Computed values

DFT (PBEsol) run on Mg5Rh6Bi, film with its surfaces parallel to the (010) planes, approximately 13 Å thick, {110} in cubic notation, with zinc replacing the outermost magnesium finished: work function = 4.7 eV
TM run on Zr2S3 [C2/m] finished: density of states within about 0.4 eV of the Fermi level = 0.424 states/eV per atom
DFT (r2SCAN) run on MnFe2Ni(11-20) surface [P3m1], 4.9 Å thick finished: net magnetic moment = 2.7 μB/atom
DFT (PBEsol) run on KLi2NiO2 [I4/mmm] finished: spin polarisation near the Fermi level = -96.11 %, largest spin moment on one atom = 0.732 μB
DFT (r2SCAN) run on ordered inverse spinel dimagnesium titanate, W substituting for Ti (W_Ti), 1/4 substitution finished: net spin moment of the cell = 1.998 μB, largest spin moment on one atom = 1.228 μB
DFT (r2SCAN) run on Al2Si2SO5 [Cm] finished: volume = 12 Å³/atom
DFT (r2SCAN) run on In5S7 [C2/m], Te substituting for S (Te_S) (site 3 of 4), 1/21 substitution finished: density of states within about 0.4 eV of the Fermi level = 0.153 states/eV per atom
vdW-DF-cx run on Au5Ga2SnPb [Cm] (remark: doubtful: it includes the strain energy of another functional's geometry) finished: formation energy = -0.1 eV/atom
DFT (r2SCAN) run on Y3Sn7(100) surface [Cmmm], 8.7 Å thick finished: surface energy = 0.7 J/m2
DFT (PBEsol) run on ordered K0.4Li0.6Br(010) surface [C2/m], 4.2 Å thick finished: electron affinity = 2.0 eV
hybrid DFT (HSE06) run on ScS [P63/mmc], (11-20) surface, 3.6 Å film finished: work function = 3.7 eV
DFT (PBEsol) run on ScRh2Ni [P4/mmm] finished: density of states within about 0.4 eV of the Fermi level = 1.069 states/eV per atom
DFT (r2SCAN) run on Ca3Mg4(101) surface [I4/mmm], 7.4 Å thick finished: theoretical band gap = 0.0 eV
DFT (PBEsol) run on Mg2Si2P3As [C2] finished: theoretical widest gap near the Fermi level = 1.099 eV, theoretical gap between filled and empty levels = 1.099 eV
DFT (r2SCAN) run on YTlGeBr6 [P312] finished: formation energy = -1.5 eV/atom
DFT (PBEsol) run on KBH4 [P42/nmc], (100) surface, 4.6 Å film finished: electron affinity = 1.1 eV
DFT (PBEsol) run on LaRu2B2, (010) film, about 9 Å thick, with Ce for the outermost La finished: density of states within about 0.2 eV of the Fermi level = 1.342 states/eV per atom, spin polarisation near the Fermi level = 44.57 %, largest spin moment on one atom = 0.465 μB
SevenNet-0 (machine-learned potential) run on Cs4Rb4Te3Se [I4mm] finished: formation energy = -1.1 eV/atom
hybrid DFT (HSE06) run on PdTl2Cl6(110) surface [Fm-3m], 13.7 Å thick finished: electron affinity = 5.7 eV
DFT (r2SCAN) run on BaCaCdSb2 [Cmc21], Ag substituting for Cd (Ag_Cd), 1/6 substitution finished: substitution energy = 0.7 eV
hybrid DFT (HSE06) run on Mg3Y3PtCuAl [P3], neutral vacant Y site (Va_Y), 27-atom supercell finished: density of states within about 0.4 eV of the Fermi level = 0.594 states/eV per atom
DFT (r2SCAN) run on lanthanum lutetium oxide [R-3] finished: lattice constant a = 5.901 Å, lattice constant c = 15.47 Å, density = 7.730 g/cm³, mean distance to the nearest neighbour = 2.242 Å, mean distance from Lu to its 6 nearest neighbours = 2.253 Å
DFT (PBEsol) run on anti-bixbyite trizinc dinitride, Fe substituting for Zn (Fe_Zn), 1/24 substitution finished: theoretical gap between filled and empty levels = 0.000 eV
hybrid DFT (HSE06) run on BaSr2Au3Zn6Ga3 [Fmm2] (remark: doubtful: it includes the strain energy of another functional's geometry) finished: formation energy = -0.4 eV/atom
DFT (PBEsol) run on geikielite (magnesium titanium trioxide), Er substituting for Ti (Er_Ti), 1/8 substitution finished: lattice constant a = 5.101 Å, lattice constant c = 13.89 Å, mean distance from the doped site to its 6 nearest neighbours = 2.135 Å, change in volume per atom = 2.303 %
hybrid DFT (HSE06) run on double perovskite MgLa2GeO6, Si substituting for Ge (Si_Ge), 1/4 substitution finished: substitution energy = -3.2 eV
DD-r²SCANH run on Mg2PN3 [Cmc21], As substituting for P, 25% As finished: theoretical widest gap near the Fermi level = 5.898 eV, theoretical gap between filled and empty levels = 5.898 eV; vs expt.: undoped Mg2PN3 (Cmc21): band gap 5.3 eV (powder, N K-edge X-ray emission and absorption spectroscopy)
DFT (r2SCAN) run on MgCdTi2N4 [Pc] finished: hole mass (harmonic mean over directions) = 1.037 m_e
hybrid DFT (HSE06) run on Ag2CrGaF8(010) surface [Cmmm], 3.8 Å thick finished: largest spin moment on one atom = 2.586 μB
HSE12 run on Ag3Cu2 [P4/nmm] finished: theoretical band gap = 0.0 eV
M06-SX run on GaAlTeS [P3m1] finished: theoretical band gap = 1.7 eV
DFT (r2SCAN) run on Sc4Ag2ZnGa(11-20) surface [R-3m], 4.7 Å thick finished: work function = 3.8 eV